First-principles data

GaAlTa2O8 (space group No. 82); DFT (r2SCAN); shear modulus G: 86.8 GPa; E: 234 GPa
SrZrNSF (space group No. 38); hybrid DFT (HSE06); calculated band gap: 2.5 eV
InGe2As (space group No. 122), (101)-oriented surface; DFT (r2SCAN); surface energy γ: 0.7 J/m2
Sc5Pd2H6 (space group No. 139); DFT (r2SCAN); magnetic moment per atom: 0.0 μB/atom
RuOs2O6 (space group No. 60); DFT (r2SCAN); ΔEf: -1.1 eV/atom
RbTiCdAs2 (space group No. 65); DFT (r2SCAN); crystal density: 4.67 g/cm3; decomposition energy ΔEd (compound minus competing phases): 86 meV atom⁻¹; cohesive energy (E_coh): 3.11 eV/atom
Sc2Fe3Si3 (space group No. 63); DFT (r2SCAN); ΔEf: -0.4 eV/atom
SiSO4 (space group P1); r2SCAN+rVV10; magnetic moment per atom: 0.0 μB/atom
MgAl2O4 (space group No. 121); DFT (r2SCAN); static εr: 5 [experiment: MgAl2O4 (spinel, Fd-3m): static permittivity = 8 (298 K, at 1 MHz)]
SnSb2Te4 (space group No. 166); r2SCAN+rVV10; crystal density: 6.37 g/cm3; decomposition energy ΔEd (compound minus competing phases): 1 meV atom⁻¹; cohesive energy (E_coh): 2.90 eV/atom [experiment: density = 6.493 g/cm³ (trigonal, calculated from lattice parameters)]
GeSb4Se4 (space group No. 166), start: HSE06; G0W0 from HSE06 with spin-orbit coupling; G0W0 class margin: 0.01 eV; E_inv (G0W0, negative for inverted bands): 0.01 eV
NaCoTaO4 (space group Pbcn); r2SCAN+U; ΔEf: -2.4 eV/atom
Lu2RuO6 (space group P2/c); DFT (r2SCAN); max. atomic moment: 0.92 Bohr magnetons; net magnetization: 0.00 T; magnetic energy difference ΔE = E_other − EFM (lowest-energy other order): -17 meV per magnetic atom
Sb4Se5S (space group P21/m); r2SCAN+rVV10; calculated smallest direct gap: 1.23 eV
TbH3 (space group Pm-3n); hybrid DFT (HSE06) (remark: 4f levels left out); calculated band gap: 1.1 eV
W2MnB4 (space group Immm), (110) surface; DFT-PBEsol; surface energy γ: 2.3 J/m2
AlVBO4 (space group No. 62); r2SCAN+U; shear modulus G: 117 GPa; E: 290 GPa
tetragonal BaCoS2; DFT (r2SCAN); max. atomic moment: 2.20 Bohr magnetons; net magnetization: 0.00 T; absolute spin polarisation at the Fermi level: 0.00 %; magnetic energy difference ΔE = E_other − EFM (lowest-energy other order): -120.9 meV per magnetic atom [experiment: ordered moment = 3 μB (for Co, roughly, by neutron diffraction, on a powder)]
Ga2TiS5 (space group No. 11); r2SCAN+rVV10; magnetic moment per atom: 0.0 μB/atom
ZrBe3 (space group No. 166); DFT (r2SCAN); max. atomic moment: 0.46 Bohr magnetons; net magnetization: 0.20 T; absolute spin polarisation at the Fermi level: 22 %; magnetic energy difference ΔE = E_other − EFM (lowest-energy other order): 19 meV per magnetic atom
TaF (space group No. 2); DFT (r2SCAN); ΔEf: -2.0 eV/atom
Na2Fe3Si3 (space group No. 11); DFT (r2SCAN); ΔEf: 0.0 eV/atom
FeRu(BO3)2 (space group No. 148), double counting: following, kelvin: 600; PBEsol+DMFT at 600 K; magnetic-ion share of the DOS at whichever edge of that gap has the smaller share: 78 %
Cs5Ca10Br2Cl2F21 (space group No. 5); DFT-PBEsol; shear modulus G: 24 GPa; E: 62 GPa
fergusonite LaNbO4; r2SCANh; calculated band gap: 5.2 eV [experiment: band gap = 4.35 eV (monoclinic fergusonite, powder, UV-vis diffuse reflectance)]
Co2Pd4P (space group P4/mmm), (112) surface; DFT (r2SCAN); surface energy γ: 1.4 J/m2
LaNi3Tc4O12 (space group Im-3); DFT (r2SCAN); magnetic moment per atom: 0.0 μB/atom
tetragonal MgF2; SCAN; crystal density: 3.24 g/cm3 [experiment: density = 3.15 g/cm³ (sellaite, given as specific gravity)]
CsRb3CaCr3Br6Cl6 (space group P1); r2SCAN+rVV10; ΔEf: -1.8 eV/atom
Co6B (space group No. 125); DFT (r2SCAN); ΔEf: 0.0 eV/atom
CuTi2SbO6 (space group No. 146); r2SCAN+rVV10; crystal density: 5.61 g/cm3; decomposition energy ΔEd (compound minus competing phases): 191 meV atom⁻¹; cohesive energy (E_coh): 5.69 eV/atom
ZnNiZrO5 (space group Pbam); r2SCAN+U; ΔEf: -2.1 eV/atom